When In2B2AsBi3 (C2, No. 5) is calculated with PBEsol, the density of states within about 0.2 eV of the Fermi level is 0.049 states/eV per atom, the shear modulus (Hill average) is 29.78 GPa, the Young's modulus (Hill average) is 76.39 GPa, the Poisson's ratio (Hill average) is 0.283, the longitudinal speed of sound in a polycrystal is 3.558 km/s and the transverse speed of sound in a polycrystal is 1.958 km/s.

When potassium metagallate (Pna21, No. 33) is calculated with MACE-MPA-0+D3(BJ) (machine-learned potential), the lowest optical phonon at the zone centre (negative if imaginary) is 62.28 cm⁻¹.

We ran AM05 on ZrNiF6 (Fm-3m, No. 225) ((001) biaxial strain, ε = +0.75%) and found that its net moment is 0.2 μB/atom.

We ran mBEEF on ZnBeSTe (R3m, No. 160) (uniaxial strain ε = +0.8% along [0001]) and found that its energy relative to the unstrained cell is 0.692 meV/atom and its uniaxial stress, positive in tension is 1.077 GPa.

We ran r²SCAN+rVV10 on Cd3Mn2SeTe4 (I-4m2) (remark: not the ground state) and found that its volume is 32 Å³/atom.

We ran rVV10 on chromium silicon telluride (R-3, No. 148) (uniaxial ε_[1-100] = +2.4%, ε⊥ = 0) (remark: without LO-TO splitting) and found that its top optical phonon is 481 cm-1. In experiments on CrSiTe3 (R-3), the highest zone-centre phonon is 518 cm⁻¹ (at a low temperature, by Raman spectroscopy, on a single crystal).

We ran PBEsol on MoW2TiSi8 (Cmmm, No. 65) and found that its lowest optical phonon at the zone centre (negative if imaginary) is 153.5 cm⁻¹, its electron-phonon coupling constant λ is 0.190 and its electrons' mean free path at 300 K is 12.65 nm.

We ran PBEsol on Ga4AlSb2As3 (R3m) and found that its shear modulus (Hill average) is 34.42 GPa, its Young's modulus (Hill average) is 86.67 GPa, its elastic constant C11 is 108.8 GPa, its elastic constant C12 is 37.40 GPa, its elastic constant C13 is 30.88 GPa and its elastic constant C33 is 123.6 GPa.

When AlInSc2N4 (C2/m, No. 12) (uniaxial strain ε = -0.8% along [100]) is calculated with r2SCAN, the lattice constant a is 10.22 Å, the lattice constant b is 3.163 Å, the lattice constant c is 5.504 Å, the density is 5.458 g/cm³, the mean distance to the nearest neighbour is 2.164 Å and the shortest distance from Sc to its first shell of neighbours is 2.172 Å.

We ran PBEsol on W2Zr2C3 (Imm2, No. 44) and found that its computed band gap is 0.0 eV.

We ran PBEsol on YKS2 (R-3m, No. 166) ((11-20) biaxial strain, ε = -1%) and found that its static permittivity is 12.

We ran r2SCAN on SnCr2NiO6 (R3, No. 146) and found that its energy of formation is -2.0 eV/atom.

When CuAu2Fe (P4/mmm, No. 123) is calculated with PET-OMat-S (machine-learned potential), the shear modulus (Hill average) is 34.19 GPa, the Young's modulus (Hill average) is 94.55 GPa, the elastic constant C11 is 165.3 GPa, the elastic constant C12 is 107.8 GPa, the elastic constant C13 is 127.5 GPa and the elastic constant C33 is 153.0 GPa.

We ran MS-B86bl on Zr2InAl (P4/mmm) and found that its volume is 21 Å³/atom.

We ran HSE06 on ZnCP2 (R-3m, No. 166) and found that its computed band gap is 0.0 eV.

When Pd4Ca2SiGeP2 (Amm2, No. 38) is calculated with r2SCAN, the elastic Debye temperature is 335.7 K.